Crystal & Symmetry & Case & Theory & Remark & Result & measured \\
\hline
W₂AgCuAl₈ & P312 & V_Al⁰ (next to 1 Ag, 8 Al, 1 Cu and 2 W), 36-atom supercell, referenced to the pure elements & HSE06 & doubtful: it includes the strain energy of another functional's geometry & formation energy E_f 1.9 eV & - \\
rutile (titanium(IV) oxide) & - & (001)-oriented surface, film thickness 5.9 Å & r2SCAN & - & ionization potential (IP) 7.1 eV & ionisation energy = 7.57 eV (single crystal, (001) face, UPS work function plus XPS valence-band edge) \\
Cd4MgZn3O8 & P1 & - & WC & doubtful: it includes the strain energy of another functional's geometry & ΔE_mix vs. Cm CdZnO₂ and Cm CdMgO₂ -0.629 meV atom⁻¹ & - \\
Pd5Sn & Cmme & (110) surface, 6.8 Å film & HSE06 & - & calculated bandgap 0.0 eV & - \\
Rb2SiH5F & I4mm & (100) surface, 11.4 Å film & HSEsol & - & ionization potential (IP) 4.9 eV & - \\
KTlO & C2/m & (010)-oriented surface, film thickness 7.2 Å & HSE06 & - & surface energy per unit area 0.2 J/m^2 & - \\
Hf2Au3 & - & (110) film, about 7 Å thick, with Cu for the outermost Au & PBEsol & - & N(E) within ~0.2 eV of EF 0.932 states/eV per atom; electron spin polarization in an energy window around EF 7.92 %; highest spin moment of any atom 0.153 μB & - \\
CsLiCdO2 & C2/m & - & vdW-DF-C09 & - & atomic volume 17 Å³ per atom & - \\
TiTaGe & P31m & Nb_Ti, 1/9 substitution & PBEsol & - & N(E) within ~0.4 eV of EF 0.804 states/eV per atom & - \\
TaW2Mo & F-43m & - & PET-OMat-S (machine-learned potential) & - & Hill-averaged shear modulus GH 105.4 GPa; Young's modulus (Voigt–Reuss–Hill average) 278.6 GPa; c11 419.8 GPa; c12 179.5 GPa; c44 96.59 GPa; Poisson's ratio (Hill) 0.321 & - \\
rock salt strontium monotelluride & - & - & rev-vdW-DF2 & - & calculated bandgap 1.6 eV & smallest direct gap = 3.6 eV (optical spectroscopy) \\
MoFe2Pt3 & P4/mmm & - & r2SCAN & - & N(E) within ~0.2 eV of EF 0.543 states/eV per atom; electron spin polarization in an energy window around EF -28.58 %; Hill-averaged shear modulus GH 117.4 GPa; Young's modulus (Voigt–Reuss–Hill average) 302.7 GPa; c11 482.8 GPa; c12 77.60 GPa & - \\
Cs₄AgI₃ & Cmmm & Hg_Ag, 1/4 substitution & PBEsol & - & total spin moment ms of the cell 1 μB; highest spin moment of any atom 0.264 μB & - \\
HfPtNiZn & F4̄3m & Ti_Hf, 25% Ti-doped & r2SCAN & - & a-axis length 6.176 Å; ⟨d⟩ from the doped site to its 8 NNs 2.586 Å; volumetric strain based on volume per atom -2.189 % & - \\
TiMnSb & P4/nmm & (100)-oriented surface, film thickness 6.1 Å & r2SCAN & doubtful & N(E) within ~0.2 eV of EF 0.486 states/eV per atom; electron spin polarization in an energy window around EF 5.08 %; highest spin moment of any atom 2.610 μB & - \\
SrBiO3 & R3 & N substituting for O (site 1 of 2), 4.17% N & LDA & - & total spin moment ms of the cell 1 μB; highest spin moment of any atom 0.365 μB & - \\